Simulation summary

When Nb2AsP in Pc is calculated with GGA-PBE, the smallest interatomic separation is 2.558 Å. We ran GGA-PBEsol on the TaWGe2Si2 (100) surface in C2/m (slab thickness = 12.3 Å) and found that its electronic density of states near the Fermi level (within about 0.2 eV) is 0.568 states/eV per atom. When the Hf2Ga (101) surface in I4/mcm (slab thickness = 4.2 Å) is calculated with GGA-PBE, the mean nearest-neighbour distance is 2.800 Å, the separation of the film's two opposite outermost atomic planes is 2.649 Å and the smallest interatomic separation is 2.781 Å. We ran RPBE on PdPtGe in Pm and found that its electronic density of states near the Fermi level (within about 0.4 eV) is 0.227 states/eV per atom. We ran HSE on a substitutional N impurity at the O site (next to 1 Hf and 1 Ti) in HfGeTi2O8 in P3 (with 12.5% nitrogen) (remark: doubtful: the run may have ended in a false, metastable or unconverged electronic or spin state) and found that its theoretical maximum bandgap in the neighbourhood of the Fermi energy is 2.767 eV and its theoretical E_LUMO − E_HOMO is 0.584 eV. When a neutral vacant Al site (next to 8 Al, 1 Nb and 3 Ta) in TaNbAl6 in C2/m (calculated in a cell of 24 atoms) is calculated with GGA-PBE, the electronic density of states near the Fermi level (within about 0.4 eV) is 0.379 states/eV per atom. We ran GGA-PBEsol on the MgCd4Se5 (100) surface in I-4m2 (slab thickness = 8.6 Å) and found that its E_surf is 0.4 J m-2. We ran rev-vdW-DF2 on PtSeTe in P3m1 and found that its electronic density of states near the Fermi level (within about 0.2 eV) is 0.319 states/eV per atom. When the (110) surface of ZnPb in Pm-3m (12.9 Å film) is calculated with GGA-PBE, the theoretical bandgap is 0.0 eV. We ran PBEsol+SOC on the Ti2GaAl (110) surface in Pmmm (slab thickness = 6.9 Å) and found that its electronic density of states near the Fermi level (within about 0.2 eV) is 1.145 states/eV per atom. We ran GGA-PBE on In2ScAlN4 in P2/m and found that its theoretical bandgap is 0.7 eV. We ran PBE+D3 on a neutral vacant P site in AlPS2Se2 in P-4 (calculated in a cell of 24 atoms) and found that its theoretical maximum bandgap in the neighbourhood of the Fermi energy is 1.342 eV and its theoretical E_LUMO − E_HOMO is 0.000 eV. When L12 LaSn3 in Pm-3m is calculated with GGA-PBEsol, the electronic density of states near the Fermi level (within about 0.4 eV) is 0.558 states/eV per atom. When a neutral K vacancy in KNi2Se2 in I4/mmm (25-atom cell) is calculated with LDA, the electronic density of states near the Fermi level (within about 0.4 eV) is 1.141 states/eV per atom. When the HfTa2O6 (100) surface in I4/mmm (slab thickness = 3.5 Å) is calculated with GGA-PBEsol, the mean nearest-neighbour distance is 1.975 Å, the separation of the film's two opposite outermost atomic planes is 2.169 Å and the smallest interatomic separation is 1.970 Å. We ran r2SCAN+D3(BJ) on an ultrathin sheet of Sn4Se5S3 in Cm (1-layer) and found that its hole effective mass mh* harmonically averaged over directions is 0.426 m_0. When the (110) surface plane of rutile (TiO2) (slab thickness = 6.6 Å) is calculated with GGA-PBE, the E_surf is 0.3 J m-2. When TiO2 (rutile, P42/mnm) is measured, the mean surface energy is 2.2 J/m² (anhydrous surface). We ran PET-MAD-S 1.6 (machine-learned potential) on the (010) surface of TiNbO4 in Cmmm (13.4 Å film) and found that its E_surf is 0.6 J m-2. We ran GGA-PBE on the ZnGeN2 (11-20) surface in P3m1 (slab thickness = 9.5 Å) (remark: doubtful: it includes the strain energy of another functional's geometry) and found that its E_surf is 1.0 J m-2. When a neutral vacant S site (next to 3 In) in a sheet of InGaS2 (supercell size: 36 atoms, reference: pure elements) is calculated with r2SCAN+D4 (remark: doubtful: it includes the strain energy of another functional's geometry), the E_form is 2.2 eV. When AlTaO4 in C2/m is calculated with GGA-PBE, the cell volume per atom is 12 Å^3/atom. Measurements on it find a volume of 11.73 Å³/atom (diffraction). When a neutral Ru vacancy in RuO2 in P42/mnm (24-atom cell) is calculated with GGA-PBE, the electronic density of states near the Fermi level (within about 0.4 eV) is 0.563 states/eV per atom. When W3MoS4TeSe3 in Pm is calculated with MACE-MPA-0+D3(BJ) (machine-learned potential), the bulk modulus K is 60 GPa. When the B8 MgTe (10-10) surface (slab thickness = 14.5 Å) is calculated with HSE, the electron affinity χ is 4.2 eV.